With DFT-PBE, we obtain for Ti₂CN [No. 166] (-1.2% uniaxial strain parallel to [11̄00]) a strain averaged over the two transverse directions of 0.261 %.
Calculations on Ni₈PdFe₂Mn [No. 99] with DFT-PBE yield a density of 8.823 g/cm^3, an avg. NN distance rNN of 2.514 Å, an a-axis lattice constant of 3.609 Å, a lattice parameter c of 10.73 Å and a Pd-site bond length averaged over the 12 nearest neighbours of 2.582 Å.
Calculations on NiCoSi₄ [No. 166] (-1.5% uniaxial strain parallel to [0001]) with GFN1-xTB (tight binding) yield a strain energy of 1.267 meV/atom and a σ (uniaxial, tension positive) of -2.006 GPa.
With MACE-MPA-0 (machine-learned potential), we obtain for BaPbZr2O6 [P4mm] a min. optical phonon freq. at Γ (imag. as negative) of -83.17 1/cm.
Calculations on LiNaC₂ [No. 44] with PET-OMAD-S (machine-learned potential) yield a mean atomic volume of 15.1 Å3/atom.
Calculations on WTaIrPt [Pmm2] (at 8 GPa) with DFT-PBEsol yield a D(E) averaged from about 0.2 eV below to about 0.2 eV above EF of 0.633 states/eV per atom and an average electron speed at the Fermi level of 4.436 10⁵ m/s.
With r2SCAN+rVV10, we obtain for Bi₂Ba₂Se₅ [No. 164] an electron band mass of 0.26 m_0.
With DFT-r2SCAN, we obtain for AlRu₅Ta₂Ti₂ [No. 38] (-2% uniaxial strain parallel to [001]) a longest Ru–neighbour distance in the first coordination sphere of 3.121 Å and a strain averaged over the two transverse directions of 0.637 %.
Calculations on GaInP₂ [No. 8] (under uniaxial strain of +1.5% in the [100] direction, other dimensions fixed) with DFT-PBEsol yield an electron band mass of 0.07 m_0. When GaInP2 (alloy, F-43m) is measured, the electron mass is 0.092 m_e (film, optically detected cyclotron resonance).
With HSE06@PBE, we obtain for Al₂GaSb₃ [No. 156] (at 1 GPa) a calculated Eg (direct) of 1.220 eV.
Calculations on a sheet of HfSSe (-1.6% uniaxial strain along a shortest lattice vector) with DFT (LDA) yield an a-axis lattice constant of 3.561 Å, a length of lattice vector b of 6.273 Å, an avg. NN distance rNN of 2.538 Å, a geometric thickness (center to center of the outermost atoms) of 3.206 Å, a distance from selenium to the closest atom in its first coordination shell of 2.634 Å and a longest Se–neighbour distance in the first coordination sphere of 2.638 Å.
With PET-OMat-S (machine-learned potential), we obtain for AlVScAs [No. 6] an enthalpy of formation of -0.38 eV/atom.
With PBE+D3(BJ), we obtain for 1T-HfSe2 [P-3m1] (-1% biaxial strain in the (0001) plane) a mean atomic volume of 23.8 Å3/atom.
Calculations on SnC2O6 [C2] with DFT-PBEsol yield an electron band mass of 0.67 m_0.
With DFT-PBE, we obtain for CdPbSe₂ [No. 187] a calculated electronic band gap of 0.00 eV.
With DFT-HSE06, we obtain for a 2D sheet of TiZrTe₄ (biaxially strained in plane by +2.4%) a work function Φ of 4.83 eV.